crystal & symmetry & system & lab value & functional & result \\
\hline
BiHgSn2F4 & P-1 & no spin & - & r²SCAN & average volume per atom 22 A^3/atom \\
monoclinic CuAsTe2 & Cm & - & - & HSE06 & average volume per atom 27 A^3/atom \\
rhombohedral La2CBr2 & R-3m & - & - & r²SCAN & optical dielectric constant 7.14 \\
trigonal La2SbCl2 & P-3m1 & - & - & r2SCAN+rVV10 & maximum directional plasma frequency ωp,max 3.23 eV; plasma frequency spread Δωp (max − min) 2.08 eV \\
triclinic Ca3RuC4N4 & P1 & - & - & r2SCAN+rVV10 & mass per unit volume 2.95 g/cc; E_coh per atom 5.84 eV per atom \\
inverse spinel SnZn2O4 & Imma & - & SnZn2O4 (spinel, Fd-3m): density = 6.393 g/cm³ (X-ray density) & r²SCAN & mass per unit volume 6.42 g/cc; E_compound − E_competing phases 19 meV atom⁻¹; E_coh per atom 4.23 eV per atom \\
orthorhombic Pt7Pr5Sr2 & Cmcm & - & - & r2SCAN+rVV10 & transport spin polarization (negative if minority spins dominate) 0.0 %; rms Fermi velocity 4.97 10⁵ m/s; smallest unscreened plasma frequency for any polarisation direction 0.96 eV; ρλ product 19.3 10⁻¹⁶ Ω m²; ρλ figure of merit along the optimum axis 13.2 10⁻¹⁶ Ω m²; (ρλ)_max (worst axis) 186.6 10⁻¹⁶ Ω m² \\
Ca2VN3 & P-1 & - & Ca2VN3 (C2/c): volume = 14.09 Å³/atom (293 K, diffraction) & r2SCAN+rVV10 & average volume per atom 14 A^3/atom \\
tetragonal Pb2OF2 & P4_2/nmc & - & - & DD-r2SCANH with spin-orbit coupling & lowest direct band-to-band transition energy minus band gap in DD-r2SCANH 0.29 eV \\
cubic CrAcO3 & Pm-3m & - & - & r2SCAN+rVV10 & me* 0.82 m_e \\
K2TeI2Cl4 & I4/m & - & - & HSE06 & calculated minimum direct energy gap 2.85 eV \\
PbBi2Se4 & R-3m & - & - & a symmetry test for polarity (on r2SCAN+rVV10's structure) & theoretical polarization switching field 0.0 MV/cm \\
orthorhombic BrF3 & Cmc2_1 & - & - & r2SCAN with independent particles and HSE06's gap & IPA optical dielectric constant 2.92; νd 30.3; polarization-dependent absorption edge shift 0.10 eV; α(589 nm) 0.00 per μm \\
orthorhombic HCl & - & - & volume = 19.77 Å³/atom (diffraction) & r2SCAN+rVV10 & average volume per atom 18 A^3/atom \\
γ-AlTi & - & - & - & r²SCAN & 300 K resistivity of 8-nm-wide square nanowires calculated with the r²SCAN functional 22.5 micro-ohm cm; electronic contribution to the thermal conductivity at room temperature 43 W/m·K \\
monoclinic Ga2SrSbH2 & Cm & - & - & r²SCAN & mass per unit volume 4.62 g/cc; E_compound − E_competing phases 33 meV atom⁻¹; E_coh per atom 2.89 eV per atom \\